First-principles data

MACE-MPA-0+D3(BJ) (machine-learned potential) run on Hf3ZrO8 (P-43m) (remark: without LO-TO splitting) finished: ω_max(Γ) = 709 cm^-1
DFT (PBE) run on TiRuO4 (Cmmm), -3% biaxial strain in the (100) plane finished: unit-cell parameter a = 6.614 Å, b-axis lattice constant = 6.462 Å, lattice parameter c = 2.879 Å, ρ = 5.747 g/cm^3, average nearest-neighbour interatomic distance = 1.936 Å, shortest bond length from O to its first coordination sphere = 1.930 Å
PET-MAD-S 1.6 (machine-learned potential) run on GaN₂Y (#166) finished: bulk modulus B = 184 GPa
MACE-MPA-0 (machine-learned potential) run on barium bismuth oxide (BaBiO₃) (#221), started as Pm-3m finished: volume = 17 Å^3/atom [experiment: BaBiO3 (C2/m): volume = 16.35 Å³/atom (diffraction)]
DFT (PBE) run on MoS₂Se₂Ta (#187) (remark: doubtful: it includes the strain energy of another functional's geometry) finished: formation energy = -0.8 eV per atom
PET-OMAD-S (machine-learned potential) run on MoS₈Ta₂ (#65) finished: bulk modulus B = 94 GPa
DFT (PBEsol) run on CaPd5 (P6/mmm), +1.5% shear strain between [11-20] and [0001] finished: electronic DOS in a window of about ±0.2 eV centered on the Fermi energy = 0.850 states/eV per atom, energy relative to the unstrained structure = 0.726 meV per atom, shear component of the stress tensor = 0.880 GPa
PBE+D3(BJ)+SOC run on B3 aluminium arsenide finished: computed lowest direct bandgap = 1.665 eV [experiment: smallest direct gap = 3.02 eV (300 K)]